Calculated properties

Formula	Space group	System	Theory	Result	measured
hexagonal Laves phase LaOs<sub>2</sub>	-	-	revTPSS	magnetic moment 0.00 Bohr magnetons per atom	-
Ba6SbB3S12	P21/c	-	r2SCAN	cohesive energy 4.75 eV per atom	-
niobium bromide (NbBr<sub>5</sub>)	P-1	using the r2SCAN-rVV10 relaxed structure	QSGW with the vertex	calculated bandgap energy 3.26 eV	NbBr5 (phase not stated): band gap = 2.0 eV
Ca2InNbO6	P21/c	-	r²SCAN+D3	ε<sub>s</sub> 25.5	Ca(In0.5Nb0.5)O3 (alloy, perovskite): static permittivity = 30 (ceramic, microwave frequency)
InSb2S4Cl	C2/m	-	HSE06+D3	E<sub>form</sub> -0.57 eV per atom	-
hausmannite (Mn<sub>3</sub>O<sub>4</sub>)	-	-	optB88-vdW	Mn spin moment 3.72 μ_B	ordered moment = 3.25 μB (hausmannite, for Mn, 4.7 K, octahedral B' site)
rubidium silver vanadium sulfide (Rb<sub>2</sub>AgVS<sub>4</sub>)	Fddd	-	revPBE+D3	average volume per atom 27.2 Å^3/atom	volume = 28.16 Å³/atom (diffraction)
NiAs-type MnAs	-	-	PBE+D3	lattice parameter along the a axis 3.609 Å; lattice parameter c 5.312 Å	a = 3.724, c = 5.706 Å (α, NiAs type)